[SevenNet-l3i5+D3(BJ) (machine-learned potential)] AlGaInTe3 in Cm: cell volume per atom = 31.2 Å3/atom
[r²SCAN+rVV10] Ag2Br6Cr in R-3: cell volume per atom = 26.3 Å3/atom
[r2SCAN] Ni3PtV6 in Amm2: cell volume per atom = 12.5 Å3/atom
[PET-MAD-S 1.6 (machine-learned potential)] Si4Ta3TiV4 in I4mm: cell volume per atom = 14.4 Å3/atom
[SevenNet-0 (machine-learned potential)] CoInRhSc in F-43m: cell volume per atom = 16.1 Å3/atom
[r2SCAN] Ca4MgSr in P4/mmm: cell volume per atom = 41.4 Å3/atom
[r2SCAN] GaIn2Pt4Zn in Fmm2: cell volume per atom = 16.1 Å3/atom
[PBEsol] MgCoSn in P4/nmm: cell volume per atom = 17.8 Å3/atom
[HSE06] CaLaAgSe3 in P21/m: cell volume per atom = 27.2 Å3/atom
[HSE06] Cl2I2In2RbTl in P2/m: cell volume per atom = 41.5 Å3/atom
[PET-MAD-S 1.6 (machine-learned potential)] RuTi4 in P-1: cell volume per atom = 16.3 Å3/atom
[r2SCAN] Au2C3Co3PdY6 in C2/m: cell volume per atom = 17.9 Å3/atom
[PBEsol] In3Ir in Pnma: cell volume per atom = 20.5 Å3/atom
[r2SCAN] Cu2LiSi in Fm-3m: cell volume per atom = 11.6 Å3/atom; vs expt.: volume 12.04 Å³/atom (diffraction)
[MACE-MPA-0 (machine-learned potential)] Ni2Pd2Au3In2 in Cm: cell volume per atom = 16.3 Å3/atom
[OFR2] Al6CaPt2Sr in Amm2: cell volume per atom = 19.9 Å3/atom
[r2SCAN] Cd4Mg2Se5Te in P1: cell volume per atom = 29.0 Å3/atom
[SevenNet-l3i5 (machine-learned potential)] Au2Cs3I in C2/c: cell volume per atom = 53.3 Å3/atom
[rVV10] bismuth selenoiodide (BiSeI) in P21/m: cell volume per atom = 36.2 Å3/atom; vs expt.: BiSeI (Pnma): volume 32.34 Å³/atom (293 K, diffraction)
[PET-OMAD-S (machine-learned potential)] Cu2LaP2 in P-3m1: cell volume per atom = 17.6 Å3/atom
[HSEsol] BaGeSn2 in I-42m: cell volume per atom = 28.2 Å3/atom
[LDA] CN3Si2Ti8 in Cm: cell volume per atom = 11.7 Å3/atom
[r2SCAN] CuIn2Mn in P4/mmm: cell volume per atom = 17.5 Å3/atom
[N12] V4CrW in P2/m: cell volume per atom = 13.1 Å3/atom
[r2SCAN] MoTa3W2 in P4/mmm: cell volume per atom = 16.8 Å3/atom
[EAM (force field)] Ag2Cu5 in R-3m: cell volume per atom = 13.5 Å3/atom
[r2SCAN] AgCuGe2La in I-4m2: cell volume per atom = 19.6 Å3/atom
[r2SCAN] La3NiPd2Sn3 in P-62m: cell volume per atom = 23.4 Å3/atom
[r2SCAN] MoSi4Ti in C2/m: cell volume per atom = 14.2 Å3/atom
[PBEsol] AsFr8Pd4Sb3 in Imm2: cell volume per atom = 40.0 Å3/atom
[r2SCAN] Fe4Co4Ni5 in I4/m: cell volume per atom = 11.0 Å3/atom
[r²SCAN+rVV10] NiPtSe4 in P1: cell volume per atom = 19.5 Å3/atom